First-principles data

With PBE, we obtain for delafossite CuAlO2 (space group R-3m) a volume of 10.3 Å³/atom. Experimentally, it has a volume of 10.04 Å³/atom (diffraction). Calculations on rorisite (CaFCl) (at 6 GPa) with r2SCAN yield a volume of 15.8 Å³/atom. When CaFCl (P4/nmm) at ambient pressure is measured, the volume is 17.23 Å³/atom (diffraction). With Tersoff (force field), we obtain for 2H-SiC (space group P63mc) (+1.5% biaxial strain in the (10-10) plane) a volume of 10.6 Å³/atom. When unstrained SiC (P63mc) is measured, the volume is 10.34 Å³/atom (diffraction). Calculations on SnSiO4 (space group I-4) with PBEsol yield a volume of 17.9 Å³/atom. Calculations on Mg2Si (space group Fm-3m) with PET-OMAD-S (machine-learned potential) yield a volume of 21.1 Å³/atom. Experiment gives it a volume of 21.22 Å³/atom (diffraction). Calculations on TiWRuAl (space group F-43m) with r2SCAN yield a volume of 14.7 Å³/atom. With PBEsol, we obtain for ScAlN2 (space group R3m) a volume of 12.3 Å³/atom. Calculations on cubic perovskite CsCaF3 with PET-OMat-S (machine-learned potential) yield a volume of 19.2 Å³/atom. Calculations on Hf2NbC2N (space group I4mm) with PET-OMAD-S (machine-learned potential) yield a volume of 11.5 Å³/atom. Calculations on Sc2GaN3 (space group P-3m1) with LDA yield a volume of 10.3 Å³/atom. Calculations on wurtzite MgSe (under biaxial strain of -2% in the (0001) plane) with PBE yield a volume of 26.9 Å³/atom. Calculations on Cr3Si-type Mo3Al with AM05 yield a volume of 14.8 Å³/atom.